| Compound | Symmetry | Case | Method | Remark | Net magnetic moment [μB per atom] | experiment |
|---|---|---|---|---|---|---|
| monoclinic Fe8NiPt3 | No. 10 | - | HISS | - | 2.29 | - |
| rhombohedral CoFe4In2 | No. 166 | +0.75% uniaxial strain along [0001] | r²SCAN | - | 1.63 | - |
| Ta2V2Cr7FeMo4 | I-42m | - | GGA-PBEsol | - | 0.03 | - |
| tetragonal CrHfPd6 | No. 123 | - | r²SCAN-L | - | 0.40 | - |
| cubic Fe2MnPt | No. 225 | - | LDA | - | 2.16 | - |
| tetragonal Cr8GaIn | No. 83 | +4.5% shear strain between [110] and [001] | GGA-PBEsol | - | 0.00 | - |
| MnIrCoPb | F-43m | - | HSE | - | 1.42 | - |
| cubic Fe13Ge3 | No. 221 | - | r²SCAN | - | 2.09 | - |
| cubic Pd3V | No. 221 | +3% uniaxial strain along [001] | r²SCAN | doubtful: the cells may be in different spin or electronic states, so their differences needn't come from the stated change | 0.35 | - |
| monoclinic CoCuO7P2 | No. 5 | at 8 GPa | HSE | doubtful | 0.36 | - |
| monoclinic CuFeO2 | No. 12 | +2.4% biaxial strain in the (001) plane | GGA-PBEsol | - | 0.00 | unstrained CuFeO2 (delafossite, rhombohedral, R-3m): saturation moment per atom 1.25 μB (powder, in a saturating field, 8 K, pulsed-field magnetization) |
| hexagonal CoGaU | No. 189 | +2.4% biaxial strain in the (0001) plane, other dimensions held | GGA-PBEsol | - | 0.38 | unstrained CoGaU (P-62m): saturation moment per atom 0.2167 μB (spontaneous magnetization) |